| Formula | Space group | Case | experiment | Method | Remark | Result |
|---|---|---|---|---|---|---|
| RbMoIn2F6 | Fm-3m | - | - | r²SCAN | - | magnetic moment 0.3 μB per atom |
| Sr2FeBiO6 | Fm-3m | - | - | PBEsol | not the ground state | volume 13 Å³ per atom |
| B2 CoFe | Pm-3m | - | volume 11.66 Å³/atom (diffraction) | LDA | - | volume 11 Å³ per atom |
| NaYF4 | R-3m | uniaxially strained by +1.5% along [0001] | - | PET-MAD-S 1.6 (machine-learned potential) | - | lowest optical phonon at the zone centre (negative if imaginary) 110.7 cm⁻¹ |
| In | Im-3m | - | In (I4/mmm): volume 26.02 Å³/atom (diffraction) | PBEsol | - | volume 25 Å³ per atom |
| W2Re2SSe7 | Pm | - | - | r2SCAN+D3(BJ) | - | formation energy -0.4 eV per atom |
| CdZn3SSe3 | R3m | - | - | PBEsol | - | electron effective mass 0.09 electron masses |
| Ca2InN | Cmcm | - | volume 22.16 Å³/atom (diffraction) | LDA | - | volume 20 Å³ per atom |
| Ru3NiCuAl3 | Amm2 | biaxial ε∥ = +1%, (001) plane | - | MACE-MPA-0 (machine-learned potential) | - | volume 13 Å³ per atom |
| Ca3Fe2TiO8 | P21 | - | - | PBE+U | - | magnetic moment 0.0 μB per atom |
| ordered Sn0.5Ge0.5Se | Pmn21 | - | - | PBE0@PBE | - | calculated band gap 1.4 eV |
| Sc2Ta2GaAs | F222 | biaxial ε∥ = -0.8%, (010) plane | - | PBE | - | longest distance from As to its first shell of neighbours 2.779 Å; strain normal to the (010) plane 0.579 % |